First-principles data

* Ge3SiO8 (P2, no. 3), Bi_Ge defect (site 1 of 3), 1 in 6: DFT-HSE06 (remark: doubtful: the run may have ended in a false, metastable or unconverged electronic or spin state) calculated widest gap in the density of states around EF 1.892 eV, calculated energy gap between occupied and unoccupied states 0.000 eV, net spin magnetization integrated over the cell 0.000 μB, highest spin moment of any atom 0.000 μB
* Co2AlO4 (Imma, no. 74): DFT-PBE calculated widest gap in the density of states around EF 0.493 eV, calculated energy gap between occupied and unoccupied states 0.493 eV
* α-TeO2, V_Te⁰ defect, 24-atom cell: rSCAN calculated widest gap in the density of states around EF 1.460 eV, calculated energy gap between occupied and unoccupied states 1.460 eV; vs observed: undoped TeO2 (P41212): band gap 3.58 eV (powder, 295 K, diffuse reflectance)
* B6As (R-3m, no. 166): SCAN calculated widest gap in the density of states around EF 2.858 eV, calculated energy gap between occupied and unoccupied states 2.858 eV; vs observed: band gap 3.47 eV
* cubic SnTe: DFT-HSE06 calculated widest gap in the density of states around EF 0.253 eV, calculated energy gap between occupied and unoccupied states 0.253 eV; vs observed: band gap 0.3 eV (rock-salt, 0 K, direct)
* Mg7ZnO8 (P2/m): PBEsol0 calculated widest gap in the density of states around EF 6.329 eV, calculated energy gap between occupied and unoccupied states 6.329 eV
* InGa3Se3S (P3m1): DFT-HSE06 calculated widest gap in the density of states around EF 1.693 eV, calculated energy gap between occupied and unoccupied states 1.693 eV
* Pb3ZrTi2O9 (P4mm, no. 99), V_O⁰ defect (site 1 of 6), 30-atom cell: DFT-PBE calculated widest gap in the density of states around EF 0.913 eV, calculated energy gap between occupied and unoccupied states 0.733 eV
* Ba4Zr3SnO12 (P4/mmm, no. 123), V_Zr⁰ defect (site 1 of 2), 40-atom cell: DFT (LDA) calculated widest gap in the density of states around EF 2.297 eV, calculated energy gap between occupied and unoccupied states 0.000 eV
* rocksalt CsI, Cs_I⁰ defect, 32-atom cell: HSE06@PBE calculated widest gap in the density of states around EF 3.990 eV, calculated energy gap between occupied and unoccupied states 0.618 eV; vs observed: CsI (Pm-3m): band gap 6.14 eV (at 9 K, by three-photon spectroscopy, on a single crystal)
* Sc2InGaN4 (I4/mmm, no. 139), Co_Ga defect, 1 in 4: DFT-HSE06 calculated widest gap in the density of states around EF 1.509 eV, calculated energy gap between occupied and unoccupied states 1.509 eV
* α-CdIn2Se4, Ga_Cd defect, 1 in 4: PW91 calculated widest gap in the density of states around EF 0.888 eV, calculated energy gap between occupied and unoccupied states 0.000 eV; vs observed: undoped CdIn2Se4 (P-42m): band gap 1.55 eV (photocurrent spectral response in a photoelectrochemical cell)
* Al8As7Sb (Pm, no. 6): HSE06+D3(BJ) calculated widest gap in the density of states around EF 1.966 eV, calculated energy gap between occupied and unoccupied states 1.966 eV
* AlGaZnO4 (Imma, no. 74), Sb_Zn defect, 1 in 4: r2SCAN+rVV10 calculated widest gap in the density of states around EF 1.110 eV, calculated energy gap between occupied and unoccupied states 0.200 eV
* WMoSe4 (P-3m1, no. 164): vdW-DF-cx calculated widest gap in the density of states around EF 0.769 eV, calculated energy gap between occupied and unoccupied states 0.769 eV; vs observed: Mo0.5W0.5Se2 (monolayer, P63/mmc): optical gap 1.57 eV (monolayer, 300 K, photoluminescence)
* AlBN2 (R3m): HSEsol calculated widest gap in the density of states around EF 4.111 eV, calculated energy gap between occupied and unoccupied states 4.111 eV
* InGaAl2N4 (P-42m, no. 111), N_i⁰ defect, 32-atom cell: LAK calculated widest gap in the density of states around EF 1.377 eV, calculated energy gap between occupied and unoccupied states 1.377 eV
* AuAlS2 (P63/mmc): r2SCAN+D4 calculated widest gap in the density of states around EF 2.032 eV, calculated energy gap between occupied and unoccupied states 2.032 eV
* Hf3ZrO8 (Amm2, no. 38), V_O⁰ defect (site 3 of 6), 24-atom cell: HSE06@PBE calculated widest gap in the density of states around EF 3.647 eV, calculated energy gap between occupied and unoccupied states 2.176 eV
* In2AlSb3 (P3m1, no. 156), V_Al⁰ defect, 24-atom cell: r2SCAN+D4 calculated widest gap in the density of states around EF 0.446 eV, calculated energy gap between occupied and unoccupied states 0.000 eV
* rutile GeO2, V_O⁰ defect, 24-atom cell: mBJ calculated widest gap in the density of states around EF 2.730 eV, calculated energy gap between occupied and unoccupied states 2.730 eV; vs observed: undoped GeO2 (rutile, P42/mnm): band gap 4.68 eV (10 K, optical absorption)
* BaSrCa2N2Cl2 (R3m, no. 160), Te_Cl defect (next to 3 Ca and 3 Sr), 1 in 8: DFT-HSE06 calculated widest gap in the density of states around EF 2.582 eV, calculated energy gap between occupied and unoccupied states 0.000 eV, net spin magnetization integrated over the cell 1 μB, highest spin moment of any atom 0.218 μB
* SiGe (P-3m1, no. 164), Ge_Si⁰ defect (next to 4 Si), under -1.2% of biaxial strain in the (0001) plane, 32-atom cell: PBEsol0 calculated widest gap in the density of states around EF 1.342 eV, calculated energy gap between occupied and unoccupied states 1.342 eV; vs observed: Si0.5Ge0.5 (alloy, amorphous): optical gap 1.43 eV (film, hydrogenated a-Si,Ge:H, about 50 at.% Ge, magnetron sputtered, Tauc plot)
* WMoSe3Te (P3m1, no. 156), W_Se⁰ defect (site 3 of 3), 24-atom cell: r2SCAN+rVV10 calculated widest gap in the density of states around EF 0.635 eV, calculated energy gap between occupied and unoccupied states 0.000 eV